DFT results

BiSbTe3 (C2/m), sheet, 1 layer | HSE06 hybrid DFT | theoretical band gap: 1.2 eV
monoclinic TiS3 (P2_1/m), (001) biaxial strain, ε∥ = -1% | PBE+D3(BJ) | lattice constant a: 4.845 Å | lattice constant b: 3.344 Å | lattice constant c: 8.700 Å [expt.: TiS3 (P21/m): a = 4.948, b = 3.379, c = 8.748 Å (single crystal, single-crystal X-ray diffraction, on the paper's own axes)]
FeTaO4 (P21/c), neutral Ta vacancy, 36-atom cell, from the pure elements | DFT (PBE) | formation energy: 10.9 eV
monoclinic Sn3SSe5 (Cm), sheet, 4 layers thick | PBEsol+D3 (remark: doubtful) | electron affinity: 5.1 eV
(11-20)-oriented hexagonal Mn2SbBi surface (P-6m2), film 4.2 angstroms in thickness | DFT (PBE) | mean distance to the nearest neighbour: 2.674 Å | distance between the film's outermost nuclei: 2.973 Å | shortest distance between two atoms: 2.648 Å
(001)-oriented monoclinic CuCo2 surface (P2/m), film 6.1 angstroms in thickness | DFT (PBEsol) | density of states within about 0.2 eV of the Fermi level: 1.007 states/eV per atom | spin polarisation near the Fermi level: -68.55 % | largest spin moment on one atom: 1.754 μB
LiMgAs (F-43m), (110) surface, 8.8 Å film | HSE06@PBE | electron affinity: 2.8 eV
In2SeS (P21/m), sheet, 1 layer | PBE+D3(BJ) | cleavage energy: 0.5 J/m2
rhombohedral SnSi7GeC7 (R3m) | DFT-LDA | bulk modulus: 181 GPa
(11-20)-oriented rhombohedral BAlAsSb surface (R3m), film 3.9 angstroms in thickness | r2SCAN meta-GGA | electron affinity: 4.0 eV
hexagonal MoTiS2Se2 (P-6m2) | PBE+D3(BJ) (remark: doubtful) | density of states within about 0.4 eV of the Fermi level: 0.387 states/eV per atom
monoclinic SnSe2O6 (P2_1/c) | DFT (PBEsol) | density: 4.567 g/cm³ | mean distance to the nearest neighbour: 1.761 Å | lattice constant a: 4.809 Å | lattice constant b: 8.598 Å | lattice constant c: 7.016 Å | β of the conventional cell: 110.9 ° [expt.: density = 4.68 g/cm³ (β, monoclinic, single crystal, calculated from X-ray cell), a = 4.784, b = 8.529, c = 6.943 Å (single crystal, single-crystal X-ray diffraction, on the paper's own axes)]
(0001)-oriented A-type Gd2O3 surface, film 17.3 angstroms in thickness | r2SCAN meta-GGA | largest spin moment on one atom: 6.750 μB
trigonal InGaAsSb (P3m1) | DFT (PBEsol) | lattice constant a: 4.298 Å | lattice constant c: 7.084 Å | density: 5.586 g/cm³ | mean distance to the nearest neighbour: 2.557 Å | shortest distance between two atoms: 2.476 Å
Ta2Mo (Fmmm), (001) surface, 20.4 Å film | SCAN | density of states within about 0.2 eV of the Fermi level: 0.916 states/eV per atom
orthorhombic AuAgLi2O2 (Fmmm), neutral Ag vacancy defect (VAg), 36-atom cell, chemical potentials of the pure elements | PET-MAD-S 1.6 (machine-learned potential) | formation energy: 0.7 eV
(100)-oriented orthorhombic NiIr2Si6 surface (Immm), film 5.9 angstroms in thickness | RPBE (remark: doubtful: it includes the strain energy of another functional's geometry) | surface energy: 1.3 J/m2
rhombohedral TaSeTe (R3m), sheet, layer count 1 | DFT (PBEsol) | density of states within about 0.2 eV of the Fermi level: 0.947 states/eV per atom
monoclinic CoGe (C2/m), (110) surface, 7.1 Å film | PET-OMat-S (machine-learned potential) | surface energy: 1.5 J/m2
trigonal SnZrSe4 (P-3m1), In-for-Sn substitution (InSn), site fraction 1/4 | r2SCAN meta-GGA (remark: doubtful: the moment doesn't fit the electron count, so bands are partly filled on this k-mesh) | net spin moment of the cell: 0.847 μB | largest spin moment on one atom: 0.096 μB
BiSb3Se3Te3 (Cm) | PBE+D3(BJ) | lattice constant a: 7.232 Å | lattice constant b: 4.176 Å | lattice constant c: 19.46 Å
willemite-II Si3N4 (I-43d), neutral H interstitial defect (H_i), Si-rich environment, 28 atoms per supercell | PBEsol+D3(BJ) (remark: doubtful: it includes the strain energy of another functional's geometry) | formation energy: 2.6 eV
trigonal LuYO3 (P3m1), Ti-for-Y substitution (TiY), site fraction 1/6 | DFT (PBE) (remark: doubtful) | net spin moment of the cell: 0.997 μB
trigonal Al2GaN3 (P3m1) | HSE06 hybrid DFT | theoretical widest gap near the Fermi level: 4.299 eV | theoretical gap between filled and empty levels: 4.299 eV [expt.: Al2GaN3 (alloy, P63mc): band gap = 4.87 eV (film, optical transmittance and reflectance)]